DFT results

- fluorite-type cobalt disilicide, +3% biaxial strain in the (001) plane: GFN1-xTB (tight binding) strain energy Es 12.70 meV atom⁻¹, mean biaxial stress (tension positive) 4.896 GPa
- trigonal Zn2HgS2Te in P3m1, no. 156: PBEsol average volume per atom 23.8 Å3/atom
- hexagonal VHI in P63/mmc, no. 194: PET-OMat-S (machine-learned potential) average volume per atom 23.4 Å3/atom
- orthorhombic BaSrZr2O6 in Amm2, no. 38: PW91 direction-averaged hole mass mh (harmonic mean) 1.296 m₀
- W3MoSe4Te4 in Cm, +1.6% biaxial strain in the (100) plane, other dimensions held: MACE-MPA-0+D3(BJ) (machine-learned potential) strain energy Es 6.709 meV atom⁻¹, mean biaxial stress (tension positive) 2.404 GPa
- monoclinic VWSi4 in C2/m, no. 12, +2% biaxial strain in the (001) plane: PBE average DOS within approximately ±0.2 eV of the Fermi level 0.343 states/eV per atom, strain energy Es 13.24 meV atom⁻¹, mean biaxial stress (tension positive) 7.764 GPa
- M'-yttrium orthotantalate in P2/c, no. 13, at 15 GPa: HSE06@PBE calculated lowest direct band-gap energy E_dir 6.373 eV; vs observed: YTaO4 (C2/c) at ambient pressure: optical gap 5.0 eV (single crystal, absorption edge from Tauc plots of polarized transmittance)
- orthorhombic SrSc2TiO6 in Pmc21, no. 26: MACE-MPA-0 (machine-learned potential) softest optical mode frequency at q = 0 (negative if unstable) -132.7 cm⁻¹